DFT results

Compound, Symmetry, System, experimental value, Theory, Remark, Result
Al3Ti2Hf4C3, C2/c, "N_C center (site 2 of 2), substitution level 1/6", -, DFT-r2SCAN, -, "length of lattice vector a 9.570 Å; cell length b 5.526 Å; unit cell dimension c 14.39 Å; ⟨d_NN⟩ (dopant site, 6-fold coordination) 2.199 Å; volume change per atom -0.909 %"
Ga2In3As3Sb2, Imm2, -, -, DFT-r2SCAN, -, length of lattice vector a 4.321 Å; cell length b 4.338 Å; unit cell dimension c 30.56 Å; calculated density 5.521 g cm⁻³; average nearest-neighbour interatomic distance 2.615 Å; minimum interatomic distance 2.527 Å
ZrHfI4Cl2, C2, -, -, r2SCAN+D3(BJ), -, length of lattice vector a 7.282 Å; cell length b 12.39 Å; unit cell dimension c 6.286 Å; calculated density 4.965 g cm⁻³; average nearest-neighbour interatomic distance 2.705 Å; interaxial angle β in the conventional cell 90.27 degrees
PdIrGe, P4/nmm, "Ni_Ir center, substitution level 1/8", -, DFT-PBEsol, -, "length of lattice vector a 3.797 Å; unit cell dimension c 6.301 Å; ⟨d_NN⟩ (dopant site, 12-fold coordination) 2.681 Å; volume change per atom -1.706 %"
chalcopyrite MgSiAs2, I-42d, "Sn substituting for As, 5% Sn", -, DFT-HSE06, -, "length of lattice vector a 5.947 Å; unit cell dimension c 10.76 Å; ⟨d_NN⟩ (dopant site, 4-fold coordination) 2.692 Å; volume change per atom 1.545 %"
Mn3Ge, Fm-3m, -, -, DFT-r2SCAN, "doubtful: the cells may be in different spin or electronic states, so their differences needn't come from the stated change", length of lattice vector a 5.909 Å; calculated density 7.643 g cm⁻³; average nearest-neighbour interatomic distance 2.559 Å; mean Ge–neighbor distance (8 nearest neighbors) 2.559 Å
Cu2Pt3Ca, P6/mmm, -, -, DFT-r2SCAN, -, length of lattice vector a 5.353 Å; unit cell dimension c 4.087 Å
CaKSbI6, P312, -, -, DFT-HSE06, -, length of lattice vector a 7.935 Å; unit cell dimension c 7.781 Å; calculated density 3.767 g cm⁻³; average nearest-neighbour interatomic distance 3.102 Å; minimum interatomic distance 3.026 Å
NbZrO4, I41md, -, -, DFT-r2SCAN, -, length of lattice vector a 6.830 Å; unit cell dimension c 6.364 Å; calculated density 5.551 g cm⁻³; average nearest-neighbour interatomic distance 2.039 Å; minimum interatomic distance 2.007 Å
Sn2Co, I4/mcm, "Mn_Co center, substitution level 1/8", -, DFT-r2SCAN, doubtful, "length of lattice vector a 6.381 Å; unit cell dimension c 5.452 Å; ⟨d_NN⟩ (dopant site, 10-fold coordination) 2.775 Å; volume change per atom 2.696 %"
NaYP2S6, P-1, -, -, DFT-HSE06, -, length of lattice vector a 6.974 Å; cell length b 7.188 Å; unit cell dimension c 9.174 Å
Ru5La2Si4, Fmmm, -, -, DFT-r2SCAN, -, length of lattice vector a 5.920 Å; cell length b 10.30 Å; unit cell dimension c 12.68 Å
MoTlOCl4, -, "P substituting for O in a sheet, 1 in 4", -, DFT-HSE06, -, length of lattice vector a 4.527 Å; cell length b 7.242 Å; thickness between the outermost atoms 3.266 Å; average nearest-neighbor distance at the doped site 2.059 Å; relative change in area per atom 4.455 %
ZrHfY4O10, P-1, "Cl_O center (site 4 of 5), substitution level 1/20", -, DFT-r2SCAN, -, "length of lattice vector a 5.482 Å; cell length b 6.620 Å; unit cell dimension c 7.566 Å; ⟨d_NN⟩ (dopant site, 3-fold coordination) 2.672 Å; volume change per atom 1.890 %"
Sc2Se2Te, Cm, -, -, r2SCAN+rVV10, -, length of lattice vector a 6.797 Å; cell length b 3.925 Å; unit cell dimension c 9.926 Å; calculated density 4.836 g cm⁻³; average nearest-neighbour interatomic distance 2.736 Å; mean Se–neighbor distance (3 nearest neighbors) 2.729 Å
InPd4Sc2Y, R-3m, -, -, DFT-r2SCAN, -, length of lattice vector a 4.715 Å; unit cell dimension c 23.13 Å
MoSTe, -, two-dimensional structure, -, DFT-r2SCAN, -, length of lattice vector a 3.369 Å; cell length b 5.801 Å; thickness between the outermost atoms 3.673 Å
TaNb3N4, Amm2, -, -, DFT-r2SCAN, -, length of lattice vector a 2.948 Å; cell length b 5.758 Å; unit cell dimension c 10.22 Å
Y3Pt, Pnma, -, "a = 7.101, b = 9.584, c = 6.454 Å (powder X-ray diffraction, on the paper's own axes)", DFT-r2SCAN, -, length of lattice vector a 7.038 Å; cell length b 9.727 Å; unit cell dimension c 6.529 Å; calculated density 6.863 g cm⁻³; average nearest-neighbour interatomic distance 2.826 Å; minimum interatomic distance 2.795 Å
ordered Hf0.2Ti0.8S2, P-3m1, -, -, r2SCAN+D3(BJ), -, length of lattice vector a 3.455 Å; unit cell dimension c 28.64 Å
MnBaP, P4/nmm, -, -, DFT-PBEsol, -, length of lattice vector a 3.770 Å; unit cell dimension c 10.17 Å; calculated density 5.129 g cm⁻³; average nearest-neighbour interatomic distance 2.567 Å; minimum interatomic distance 2.281 Å
AuLa4Br5, C2/m, "Te_Br center (site 2 of 3), substitution level 1/15", -, DFT-r2SCAN, -, "length of lattice vector a 19.42 Å; cell length b 4.363 Å; unit cell dimension c 8.833 Å; ⟨d_NN⟩ (dopant site, 3-fold coordination) 3.147 Å; volume change per atom 2.777 %"
YAl6, P4/nbm, -, -, DFT-r2SCAN, -, length of lattice vector a 5.862 Å; unit cell dimension c 7.856 Å
ordered Mg0.2Cd0.8Te, R3m, "As_Te center (site 5 of 5), substitution level 1/20", -, DFT-r2SCAN, -, "length of lattice vector a 4.599 Å; unit cell dimension c 56.58 Å; ⟨d_NN⟩ (dopant site, 4-fold coordination) 2.606 Å; volume change per atom -1.193 %"
Al2ScB3N6, Cm, "O_N center (site 3 of 6), 5.56% O-doped", -, DFT-PBEsol, -, "length of lattice vector a 11.02 Å; cell length b 2.846 Å; unit cell dimension c 6.756 Å; ⟨d_NN⟩ (dopant site, 2-fold coordination) 1.638 Å; volume change per atom 0.629 %"
Ca2Ni4ZnP3, P-4m2, -, -, DFT-r2SCAN, -, length of lattice vector a 3.947 Å; unit cell dimension c 9.297 Å
Cu4Zr3Si4, C2/m, "W_Zr center (12-fold site), substitution level 1/9", -, DFT-r2SCAN, -, "length of lattice vector a 7.494 Å; cell length b 12.98 Å; unit cell dimension c 3.867 Å; ⟨d_NN⟩ (dopant site, 12-fold coordination) 2.803 Å; volume change per atom -1.404 %"
HgScRbBr6, P312, -, -, DFT-r2SCAN, -, length of lattice vector a 7.121 Å; unit cell dimension c 7.568 Å
Ag2Cu3Al2, P3m1, "Pd substituting for Ag (next to 9 Ag and 3 Al), 25% Pd", -, DFT-r2SCAN, -, "length of lattice vector a 2.802 Å; unit cell dimension c 29.09 Å; ⟨d_NN⟩ (dopant site, 12-fold coordination) 2.752 Å; volume change per atom -1.167 %"
NbTaBa2O6, Fm-3m, "Fe_Ta center, substitution level 1/4", -, DFT-r2SCAN, -, "length of lattice vector a 8.196 Å; ⟨d_NN⟩ (dopant site, 6-fold coordination) 2.124 Å; volume change per atom -0.008 %"
NiCo2Fe, R3m, -, -, DFT-PBEsol, -, length of lattice vector a 2.460 Å; unit cell dimension c 24.26 Å; calculated density 9.106 g cm⁻³; average nearest-neighbour interatomic distance 2.440 Å; minimum interatomic distance 2.420 Å
GaAl2Sb3, Cc, -, -, DFT-r2SCAN, -, length of lattice vector a 7.548 Å; cell length b 13.07 Å; unit cell dimension c 7.548 Å; interaxial angle β in the conventional cell 109.5 degrees